According to GGA-PBEsol, KRb₃I₄Br₂Cl₂ (space group P1) has a mean atomic volume of 41.3 Å^3/atom. At the HSE level, C40 VSi₂ (space group P6₂22) shows a mean atomic volume of 12.4 Å^3/atom. In the lab, it shows a volume of 12.82 Å³/atom (diffraction). According to LDA, CdSb₂ (space group Pna2₁) has a mean atomic volume of 33.8 Å^3/atom. At the EAM (force field) level, Pt₃Ni₂Au (space group P4/mmm) shows a mean atomic volume of 13.8 Å^3/atom. At the CAM-B3LYP level, Hg₂Zn₄S₅Se (space group R3m) shows a mean atomic volume of 22.5 Å^3/atom. According to r²SCAN, ScRh3B2 (space group P6/mmm) has a mean atomic volume of 12.5 Å^3/atom. According to r²SCAN, Mg3ZnSi2O8 (space group Cm) (+3% uniaxial strain along [001]) has a mean atomic volume of 8.9 Å^3/atom. According to GGA-PBEsol, Ni₂CuZn (space group C2/m) has a mean atomic volume of 11.1 Å^3/atom. At the HSE level, SrLa₂Ga₃ (space group P4/mmm) shows a mean atomic volume of 27.8 Å^3/atom. At the HSE level, Ta2W2Ag (space group I4/mmm) shows a mean atomic volume of 17.1 Å^3/atom. According to PET-MAD-S 1.6 (machine-learned potential), SrLaPSe (space group R3m) (biaxially strained by +0.8% in the (0001) plane) has a mean atomic volume of 29.7 Å^3/atom. According to OFR2, Mg₆TiNb₂Pb₃ (space group C2/m) has a mean atomic volume of 20.0 Å^3/atom. At the GGA-PBEsol level, MnGa (space group P2₁3) (pressure: 15 GPa) shows a mean atomic volume of 11.8 Å^3/atom. At the r²SCAN level, TiTaGaC (space group P3̄m1) shows a mean atomic volume of 13.9 Å^3/atom. At the AM05 level, Sr₂LaBiO₆ (space group R3̄) shows a mean atomic volume of 16.5 Å^3/atom. At the HSE level, Mn4BC (space group I422) shows a mean atomic volume of 8.2 Å^3/atom.